Q: What does vdW-DF3-opt1 give for cesium hexafluorostannate [Fm-3m, No. 225]?
A: The formation energy per atom is -2.93 eV per atom.

Task: estimate the DFT-HSE06 result for the (101) surface plane of Mg5Pd4In4 [I4/m, No. 87] (9.9 Å slab).
Answer: work function 3.70 eV

Q: What does DFT (LDA) give for Ge substituting for Al in a sheet of MgAl2Se4 (1 in 8) (remark: doubtful: the moment doesn't fit the electron count, so bands are partly filled on this k-mesh)?
A: The total spin moment per cell is 0.508 Bohr magnetons and the maximum spin magnetic moment on a single atom is 0.101 Bohr magnetons.

Q: What does HLE17 give for the (100) surface of SrVCoP2 [I-4m2] (7.6 Å film) (remark: doubtful)?
A: The work function is 4.45 eV.

Q: What does DFT-HSE06 give for an Ir atom occupying an Os lattice site in Li4OsH6 [R-3c, No. 167] (1 of 4 replaced)?
A: The calculated maximum gap around the Fermi energy is 3.378 eV and the calculated energy separation between the highest filled and lowest empty states is 0.000 eV.

Q: What does DFT-r2SCAN give for the (11-20) surface plane of TiCoAl2 [R-3m, No. 166] (5.5 Å slab)?
A: The average nearest-neighbor distance ⟨d_NN⟩ is 2.491 Å, the vertical distance between the film's topmost and bottommost nuclei is 4.269 Å and the shortest interatomic distance is 2.284 Å.

Q: What does DFT-PBEsol give for the (100) surface plane of Sc2Cu2Sn [Cmmm, No. 65] (8.3 Å slab)?
A: The work function is 4.14 eV.

Task: estimate the DFT-HSE06 result for a (010) film of InBi (about 8 Å thick (on the ordered crystal's own axes), with Al for the outermost In).
Answer: work function 4.14 eV

Q: What does DFT-r2SCAN give for a Si atom occupying a Mo lattice site (6-fold site) in Mo3B2 [P4/mbm, No. 127] (1 of 18 replaced)?
A: The N(E) within ~0.4 eV of E_F is 0.470 states/eV per atom.

Q: What does r2SCAN+rVV10 give for Ag substituting for Sb (3-fold site) in Sb2AsS2 [C2/m] (1 in 12)?
A: The substitution energy is 1.66 eV.

Task: estimate the DFT-PBEsol result for the (010) surface of CdNiF4 [Cmmm] (10.4 Å film).
Answer: conduction band minimum below the vacuum level 5.65 eV

Task: estimate the DFT-PBEsol result for C40 NbSi2 [P6422].
Answer: volume per atom 14.4 A^3/atom
Measurements on it find a volume of 14.60 Å³/atom (diffraction).

Q: What does PBEsol+D3(BJ) give for AgCuAl2Te4 [I-42m, No. 121]?
A: The direction-averaged hole mass m_h (harmonic mean) is 0.206 mₑ.

Q: What does DFT-PBEsol give for a Ti atom occupying a Fe lattice site in Be12Fe [I4/mmm, No. 139] (1 of 4 replaced)?
A: The a-axis length is 7.158 Å, the c lattice constant is 4.099 Å, the average distance from the dopant site to its 20 nearest neighbors is 2.618 Å and the ΔV_atom/V_atom is 2.333 %.

Task: estimate the DFT-r2SCAN result for a neutral missing Zn atom (site 2 of 4) in Cd4Zn4S7Te [Pm, No. 6] (supercell size: 32 atoms).
Answer: mean radial displacement of the defect's first coordination shell (positive outward) -0.142 Å and maximum displacement of a host atom from its unrelaxed position 0.543 Å

Task: estimate the DFT-PBEsol result for AuSb [P2_1/m, No. 11].
Answer: N(E) within ~0.4 eV of E_F 0.415 states/eV per atom